PBEsol run on NiCo₂B in Pnma, biaxially strained by +1.5% in the (001) plane finished: near-Fermi-level density of states (DOS, window half-width ≈ 0.4 eV) = 1.024 states/eV per atom, spin polarization around the Fermi energy = -52.87 %, highest spin magnetic moment among all atomic sites = 1.147 μ_B, ΔE vs. the undeformed cell = 4.247 meV per atom, average in-plane stress (tensile positive) = 5.033 GPa
PBEsol run on epsilon-triiron nitride, biaxially strained by -2% in the (112̄0) plane finished: net magnetization = 1.42 Bohr magnetons per atom; vs expt.: unstrained Fe3N (ε, P6322): saturation moment per atom 1.49 μB (298 K)
TPSS run on B1 hafnium(III) nitride finished: V/N = 11.6 Å³ per atom; vs expt.: volume 11.53 Å³/atom (diffraction)
HSEsol run on ScAlN₂ in Cm finished: theoretical electronic band gap = 1.86 eV
PBE run on BiSi₂NbO₈ in I4̄m2, +0.75% [001] uniaxial strain finished: CBM effective mass = 1.43 m₀
PBE+SOC run on Ni₃Ag₃Sn₂ in P4̄m2 finished: near-Fermi-level density of states (DOS, window half-width ≈ 0.2 eV) = 0.541 states/eV per atom
optB88-vdW run on WSSe in R3m finished: V/N = 19.8 Å³ per atom
PBE+U run on LiHgVF₆ in P3̄1c finished: V/N = 13.4 Å³ per atom